{"compound": "LaPt₂Al₂", "space_group": "P4/mmm, No. 123", "method": "PBEsol", "density of electronic states g(E) within roughly 0.2 eV on either side of the Fermi level [states/eV per atom]": 0.620, "GH [GPa]": 41.22, "modulus of elasticity (Hill average) [GPa]": 111.8, "second-order elastic constant C11 [GPa]": 176.2, "second-order elastic constant C12 [GPa]": 108.7, "second-order elastic constant C13 [GPa]": 82.97}
{"compound": "ordered Ba₀.₆Sr₀.₂Ca₀.₂O", "space_group": "Cm, No. 8", "method": "HSE06", "calculated energy gap [eV]": 3.72}
{"compound": "Sc₂HfO₅", "space_group": "C2/c, No. 15", "method": "PBEsol", "static dielectric constant ε0": 21.1}
{"compound": "ordered In₀.₂Al₀.₈Sb₀.₈As₀.₂", "space_group": "Cm, No. 8", "method": "r²SCAN-L", "directional harmonic mean hole mass ⟨1/mh*⟩⁻¹ [m₀]": 0.201}
{"compound": "Cu2GaBTe4", "space_group": "I-4", "method": "HSE06", "calculated energy gap [eV]": 1.62}
{"compound": "Sr2Ag8ZnHg", "space_group": "P-6m2", "method": "PET-OMat-S (machine-learned potential)", "GH [GPa]": 18.76, "modulus of elasticity (Hill average) [GPa]": 50.65, "second-order elastic constant C11 [GPa]": 75.74, "second-order elastic constant C12 [GPa]": 38.90, "second-order elastic constant C13 [GPa]": 46.71, "second-order elastic constant C33 [GPa]": 98.76}
{"compound": "BaPtAl6", "space_group": "P4/mmm", "method": "PET-OMAD-S (machine-learned potential)", "remark": "without LO-TO splitting", "top zone-centre optical mode [1/cm]": 359}
{"compound": "MgSnHg2S4", "space_group": "I-42m", "method": "PBEsol", "formation energy from the elements [eV per atom]": -0.47}
{"compound": "2H-GaP", "system": "biaxially strained by +1.2% in the (10-10) plane", "method": "SCAN0", "calculated minimum direct band gap [eV]": 3.027, "experiment": "GaP (P63mc): band gap 2.19 eV (nanostructure, film, 10 K, photoluminescence excitation)"}
{"compound": "Ar", "space_group": "Pm-3n, No. 223", "system": "at p = 6 GPa", "method": "HSE06+D3", "remark": "doubtful: two programs disagree under rVV10", "softest optical mode frequency at q = 0 (negative if unstable) [1/cm]": 66.86}
{"compound": "Y3Zn2", "space_group": "Cmmm", "method": "LDA", "remark": "doubtful: it includes the strain energy of another functional's geometry", "formation energy from the elements [eV per atom]": -0.18}
{"compound": "ZrSb₂", "space_group": "I4/mcm, No. 140", "method": "MS-B86bl", "mean atomic volume [A^3/atom]": 24.0, "experiment": "ZrSb2 (Pnnm): volume 24.13 Å³/atom (diffraction)"}
{"compound": "Ga₂AlP₂Sb", "space_group": "Cm, No. 8", "system": "constrained to the Ga₂AlP₂As lattice", "method": "evGW@r²SCAN", "calculated minimum direct band gap [eV]": 1.547}
{"compound": "SrZnO₂", "space_group": "R-3m, No. 166", "system": "at p = 12 GPa", "method": "PBEsol", "remark": "without LO-TO splitting", "top zone-centre optical mode [1/cm]": 833}
{"compound": "CdGa2Se4", "space_group": "P-42m", "method": "BLYP", "calculated minimum direct band gap [eV]": 1.034, "experiment": "CdGa2Se4 (I-4): smallest direct gap 2.43 eV (direct, optical absorption)"}
{"compound": "ordered Hg₀.₂Zn₀.₈S", "space_group": "I-4, No. 82", "system": "biaxially strained by +0.8% in the (001) plane", "method": "HSE06", "calculated energy gap [eV]": 2.52}
{"compound": "ZnCd3STe3", "space_group": "P3m1", "method": "HSE06", "mean atomic volume [A^3/atom]": 31.4}
{"compound": "Zn3Se2Te", "space_group": "Imm2", "method": "B3LYP", "softest optical mode frequency at q = 0 (negative if unstable) [1/cm]": 63.50}
{"compound": "Mg3ScS4", "space_group": "Cmmm", "method": "HSE06", "formation energy from the elements [eV per atom]": -1.62}
{"compound": "TiO3", "space_group": "Cmcm", "method": "rev-vdW-DF2", "remark": "doubtful: it includes the strain energy of another functional's geometry", "formation energy from the elements [eV per atom]": -2.34}
{"compound": "γ-Ge3N4", "space_group": "Fd-3m", "system": "+3% uniaxial strain along [111]", "method": "r²SCAN+D3(BJ)-ATM", "E_strained − E_unstrained [meV per atom]": 14.80, "uniaxial stress (tension positive) [GPa]": 15.82}
{"compound": "AgCu2Sn", "space_group": "P4mm", "method": "r²SCAN-L", "mean atomic volume [A^3/atom]": 16.6}
{"compound": "zinc-blende MgSe", "space_group": "F-43m", "method": "LDA", "mean atomic volume [A^3/atom]": 25.4}
{"compound": "AgBSe₂", "space_group": "I-42d, No. 122", "method": "LDA", "mean atomic volume [A^3/atom]": 18.3}
{"compound": "Sc₃NiIn₂", "space_group": "P4/mmm, No. 123", "method": "r²SCAN+rVV10", "mean atomic volume [A^3/atom]": 19.8}
{"compound": "Sr₃Hf₃Sb₂P₄", "space_group": "P-1, No. 2", "method": "PET-MAD-S 1.6 (machine-learned potential)", "mean atomic volume [A^3/atom]": 25.0}
{"compound": "ordered CsNa₀.₅Li₀.₅Se", "space_group": "P-4m2, No. 115", "method": "PBEsol", "mean atomic volume [A^3/atom]": 30.6}
{"compound": "Rh₃Zn", "space_group": "Pm-3m, No. 221", "method": "PBEsol", "density of electronic states g(E) within roughly 0.2 eV on either side of the Fermi level [states/eV per atom]": 1.157, "Fermi velocity averaged over the Fermi surface [10⁵ m/s]": 3.273, "free-carrier plasma energy averaged over all directions [eV]": 5.889, "⟨ρλ⟩ (orientational average) [10⁻¹⁶ Ω m²]": 6.162}
{"compound": "ordered NbSi₀.₇₅Ge₀.₂₅Te", "space_group": "I-42m, No. 121", "method": "LDA", "mean atomic volume [A^3/atom]": 20.4}
{"compound": "Li₂LaAlO₄", "space_group": "I-42m, No. 121", "method": "PBEsol", "remark": "doubtful", "directional harmonic mean hole mass ⟨1/mh*⟩⁻¹ [m₀]": 2.655}
{"compound": "ordered WS₁.₅Se₀.₅", "space_group": "Imm2, No. 44", "method": "HSE06", "formation energy from the elements [eV per atom]": -0.56}
{"compound": "GePb₉", "space_group": "R3m, No. 160", "method": "LDA", "calculated energy gap [eV]": 0.00}